Computed values

With DD-RSH-CAM, we obtain for Lu_Y (site 2 of 2) in hexagonal InO3Y (P6_3cm) (1 out of 6) a calculated maximum gap around the Fermi energy of 4.756 eV and a calculated gap between the highest occupied and lowest unoccupied levels of 4.756 eV. In the lab, undoped InO3Y (P63cm) shows a band gap of 3.8 eV (powder, diffuse reflectance edge).